Calculations on TaAu₃ [P4/nmm, #129] with r²SCAN yield a ρ_calc of 18.24 g/cm^3, an E_hull (compound itself excluded from the hull) of 8 meV atom⁻¹, an E_coh of 4.62 eV/atom and a N(E_F) of 0.38 per eV per atom.
With phonons alone in PBEsol, at 300 K, we obtain for Ru₂B₃ [P6₃/mmc, #194] an electronic mean free path ℓ at room temperature of 30.2 nm.
Calculations on the (110) surface of A15 Mo3Os [Pm-3n] with r²SCAN yield a surface energy of 3.19 J/m2.
With r²SCAN, we obtain for Ca₂PF [Pnma, #62] an average volume per atom of 20.7 Å3/atom.
Calculations on a (10-1)-oriented surface of Ba₂W₃O₁₀ [C2/m, #12] with r²SCAN yield a surface energy of 0.80 J/m2.
With r²SCANh, we obtain for Cu2MgSiS4 [Pmn21] a calculated lowest direct bandgap of 2.97 eV, a ρ_calc of 3.42 g/cm^3 and an E_hull (compound itself excluded from the hull) of -18 meV atom⁻¹. Measurements on it find a band gap of 3.2 eV (orthorhombic) and a density of 3.392 g/cm³ (orthorhombic, from X-ray cell).
With rev-vdW-DF2, we obtain for alpha-carbon tetrafluoride a ρ_calc of 2.18 g/cm^3 and an E_hull (compound itself excluded from the hull) of -1079 meV atom⁻¹.
Calculations on Fe₂Mo₃O₁₂ (ferric molybdate) [Pbcn, #60] with r²SCAN+U yield a magnetization M of 0.00 μB/atom.
With an optimally tuned hybrid with spin-orbit coupling, we obtain for Cu₃TaTe₄ (copper tantalum telluride) [P-43m, #215] a calculated bandgap energy of 1.82 eV.
Calculations on Sr₂ZnAl [Amm2, #38] with r²SCAN+rVV10 yield a calculated bandgap energy of 0.00 eV.
Calculations on rock salt thorium monoselenide with r²SCAN yield a rigidity modulus of 30 GPa and a Young's modulus of 82 GPa.
With r²SCAN+rVV10, we obtain for Ti₅Te₄ [I4/m, #87] a calculated bandgap energy of 0.00 eV.
With Boltzmann equation in r²SCAN, we obtain for CuCd2InS4 [I-42m] a r2SCAN BTE coherent share of κ_lat at room temperature of 1.64 %, a ratio of largest to smallest principal lattice thermal conductivity at room temperature from the phonon Boltzmann equation at the r²SCAN level of 1.01, a lowest principal lattice thermal conductivity at room temperature from the phonon Boltzmann equation with r2SCAN force constants of 7.90 W/mK, an average phonon broadening relative to mode frequency at room temperature from the BTE with the r2SCAN functional of 1.91 % and an average lattice thermal conductivity at room temperature (r2SCAN) of 8 W/mK.
Calculations on monoclinic manganese metagermanate with Boltzmann equation in the hybrid HSE06 yield a κ_C/(κ_P + κ_C) at room temperature (phonon BTE, HSE06) of 11.09 % and a mean relative phonon linewidth at room temperature (HSE06) of 2.4 %.
With r²SCAN+rVV10, we obtain for PbSb₂Te₄ [R-3m, #166] a κ_ph,a (300 K, r2SCAN BTE) of 1.31 W/mK, a κ_L along b at room temperature (r2SCAN, phonon BTE) of 1.31 W/mK, a lattice thermal conductivity along [001] at room temperature obtained by solving the BTE with r2SCAN force constants of 0.56 W/mK, a mean free path above which phonons carry half of the heat at room temperature (Boltzmann transport, r²SCAN) of 8.8 nm, a κ_L (avg., isotopically pure, 300 K, r2SCAN-BTE) of 1.06 W/mK and a four-phonon scattering fraction for heat-carrying modes at room temperature from the Boltzmann transport equation with r2SCAN of 10.7 %.
Calculations on the (311) surface of Ti2MoIr [Fm-3m] with r²SCAN yield a surface energy of 2.70 J/m2.
Calculations on MnTe [F-43m] with r²SCAN yield a rigidity modulus of 12 GPa and a Young's modulus of 33 GPa. Experimentally, MnTe (F-43m) has a Young's modulus of 34 GPa (film, nanoindentation on the).
With r²SCAN, we obtain for Ba₂LaMn₃O₇ [Pmmm, #47] a formation energy of -2.67 eV/atom.
Calculations on GdFeO3-type YTiO₃ with Boltzmann equation in r²SCAN+U yield a wave-like tunneling fraction of the lattice thermal conductivity at room temperature from the Boltzmann transport equation with r2SCAN+U of 8.67 % and a mean phonon Γ/ω at room temperature (r2SCAN+U BTE) of 1.95 %.
Calculations on NaCl-type calcium telluride with r²SCAN+rVV10 yield a compression modulus of 42 GPa. Measurements on it find a bulk modulus of 42 GPa (rock-salt).
Calculations on a (010)-oriented surface of Sc₃Zr₂N₄ [C2/m, #12] with r²SCAN yield a surface energy of 1.46 J/m2.
With HSE06 with spin-orbit coupling where it matters, averaged at 300 K, over all directions, we obtain for YInS₃ [P2₁/m, #11] a direction-averaged hole mass from HSE06 of 1.40 m0.
With PET-MAD scaled to r²SCAN, in a cluster expansion on structures that the potential relaxed and DFT didn't, we obtain for Zr3TiN4 [R-3m] (pair: Ti Zr) an order–disorder temperature T_OD from a cluster expansion fitted to ML-potential energies and scaled to DFT of 150 K, a DFT-scaled temperature for complete loss of chemical long-range order from an MLIP cluster expansion (CE) of 160 K, an antisite fraction at 1000 K (MLIP cluster expansion scaled to DFT) of 75 % and an E_ord (MLIP-CE, scaled to DFT) of 5 meV atom⁻¹.
With r²SCAN, we obtain for Cu₂ZnSiTe₃S [P1, #1] an average volume per atom of 24.2 Å3/atom.
Calculations on a (131)-oriented surface of Fe₅Pd [Cmmm, #65] with r²SCAN yield a surface energy of 2.17 J/m2.
Calculations on Y₂Au₂In [P4/mbm, #127] with r²SCAN yield a net transport spin polarization along the majority-spin direction of 0.00 %, an ω_p,min over all directions of 3.01 eV, a largest principal plasma frequency of 5.43 eV, a ρλ of 16.1 10⁻¹⁶ Ω m², a product of bulk resistivity and mean free path along the most favourable axis of 9.2 10⁻¹⁶ Ω m² and a ρλ figure of merit along the least favorable axis of 25.5 10⁻¹⁶ Ω m².
With r²SCAN, we obtain for KNa8Ag4 [I4/mmm] a magnetization M of 0.00 μB/atom.
Calculations on double perovskite barium indium niobate with a fit to the RPA's screening (on r²SCAN's bands) yield a screening wavenumber of 1.43 Å⁻¹.
Calculations on ordered In₀.₂₅Al₀.₇₅N [Cm, #8] with r²SCAN yield a formation energy of -1.17 eV/atom.
Calculations on Ba3AlP3 [Cmce] with r²SCAN+rVV10 yield a rigidity modulus of 21 GPa and a Young's modulus of 54 GPa.
With r²SCAN, we obtain for Ca2Zn5Ge [Cmcm] a calculated bandgap energy of 0.00 eV.
With r²SCAN, we obtain for stannite-type Cu₂CdSiTe₄ a maximum directional lattice thermal conductivity at room temperature from the Boltzmann transport equation with r2SCAN of 5.29 W/mK, a κ_L (avg., isotopically pure, 300 K, r2SCAN-BTE) of 4.98 W/mK, a four-phonon scattering fraction for heat-carrying modes at room temperature from the Boltzmann transport equation with r2SCAN of 16.9 %, a mean free path above which phonons carry half of the heat at room temperature (Boltzmann transport, r²SCAN) of 117.3 nm, a κ_ph,a (300 K, r2SCAN BTE) of 5.29 W/mK and a κ_L along b at room temperature (r2SCAN, phonon BTE) of 5.29 W/mK.